## monoclinic K2InBr5 in C2, #5
GGA-PBEsol results
remark: without LO-TO splitting
top optical phonon: 211 cm-1

## orthorhombic Hf2CrN3 in Immm, #71, biaxial ε∥ = -1.5%, (001) plane
GGA-PBEsol results
volume: 10 Å³/atom

## monoclinic In3Ga3Sb2As4 in Cm, #8
r²SCAN results
volume: 28 Å³/atom

## monoclinic Cs2SrSn2Se3S in Cm, #8
SCAN results
remark: doubtful: it includes the strain energy of another functional's geometry
energy of formation: -1.2 eV/atom

## gamma-nickel orthosilicate, +3% biaxial strain parallel to (111), zero out-of-plane strain
HSE results
mean distance to the nearest neighbour: 1.797 Å
shortest distance from Si to its first shell of neighbours: 1.674 Å
longest distance from Si to its first shell of neighbours: 1.677 Å

## monoclinic Ga2Al2As3Sb in C2, #5, biaxial ε∥ = -2%, (001) plane
GGA-PBEsol results
volume: 24 Å³/atom

## tetragonal Pt5AuIn2 in I4/mmm, #139
GGA-PBEsol results
shear modulus (Hill average): 69.42 GPa
Young's modulus (Hill average): 188.0 GPa
elastic constant C11: 323.0 GPa
elastic constant C12: 137.6 GPa
elastic constant C13: 183.3 GPa
elastic constant C33: 279.0 GPa

## rhombohedral PbB2GeO6 in R-3, #148
r²SCAN results
energy of formation: -2.1 eV/atom

## YZrF6 in Fm-3m, +0.5% uniaxial strain along [110]
GGA-PBEsol results
remark: without LO-TO splitting
top optical phonon: 533 cm-1

## Y2Sc2AlN5 in R3m
HSE results
energy of formation: -1.7 eV/atom

## tetragonal MgZnCuInS4 in I-4, #82, +6.75% [001]/[110] shear strain
r2SCAN+D4 results
calculated band gap: 1.3 eV

## rhombohedral FrOsF6 in R-3m, #166, biaxial ε∥ = -1%, (10-10) plane
GGA-PBEsol results
remark: without LO-TO splitting
top optical phonon: 664 cm-1

## MgZrO3 in R-3
rigid-ion Morse (force field) results
volume: 12 Å³/atom

## trigonal MgLuNi2P2 in P-3m1, #164, at the lattice parameters of MgLaNi2P2
r²SCAN results
mean distance to the nearest neighbour: 2.482 Å
mean distance from the Lu site to its 14 nearest neighbours: 3.024 Å

## monoclinic Zr4NbV3W4 in P2/m, #10
GGA-PBEsol results
longitudinal speed of sound in a polycrystal: 4.995 km/s
transverse speed of sound in a polycrystal: 2.316 km/s
elastic Debye temperature: 299.2 K

## Cu2InGaSe2S2 in Fmm2
HSE results
calculated band gap: 1.1 eV
measured: Cu2InGaSe2S2 (alloy, I-42d): band gap 1.56 eV (nanostructure, 295 K, optical absorption)